Computed values

With HSE06@PBE, we obtain for GaAlN2 in P3m1, no. 156 (+3.6% equibiaxial strain in (0001), other strain components zero) a calculated minimum direct band gap of 3.150 eV.
Calculations on CrTaNb2N4 in R-3m, no. 166 with PBEsol yield an E_f of -1.01 eV/atom.
With PBEsol+U, we obtain for SrBaTi2O6 in Amm2, no. 38 a calculated band gap of 2.39 eV. Measurements on Ba0.5Sr0.5TiO3 (alloy, Pm-3m) find an optical gap of 3.05 eV (film, spin-coated at 5500 rpm on Si(100), annealed 850 C, reflectance Tauc plot).
Calculations on rock-salt titanium nitride in Fm-3m, no. 225 with PBE yield a cell volume per atom of 9.6 Å3/atom. In the lab, it shows a volume of 9.51 Å³/atom (diffraction).
With MACE-MPA-0 (machine-learned potential), we obtain for ReZn in Pm-3m, no. 221 a cell volume per atom of 14.1 Å3/atom.
With PBE+D3(BJ), we obtain for boron phosphate (BPO4) in I222, no. 23 (under uniaxial strain of +1.5% in the [100] direction) an energy difference ΔE with respect to the unstrained lattice of 3.605 meV atom⁻¹ and a σ (uniaxial, tension positive) of 7.042 GPa.
With PBEsol, we obtain for CdZnSe2 in Pmc21 a cell volume per atom of 25.0 Å3/atom.
With SevenNet-0 (machine-learned potential), we obtain for Cs2FI in P4/mbm, no. 127 a C44 of 2.05 GPa and a polycrystalline Poisson's ratio ν (Hill average) of 0.334.
Calculations on Al3As2PO12 in C2 with SevenNet-l3i5 (machine-learned potential) yield a cell volume per atom of 14.3 Å3/atom.
Calculations on RbKRhF6 in F-43m, no. 216 (under uniaxial strain of -1.5% in the [001] direction) with SevenNet-l3i5 (machine-learned potential) yield a cell volume per atom of 18.0 Å3/atom.
Calculations on NbSiC2 in P3m1 (+2% uniaxial strain along [11-20], other dimensions held) with PBEsol yield a mean NN distance of 1.971 Å, a minimum distance from C to its nearest neighbors of 1.904 Å and a maximum distance from C to its first-shell neighbors of 2.172 Å.
Calculations on Mg2CdZnS4 in Cm with HSE06@PBE yield a calculated minimum direct band gap of 3.226 eV.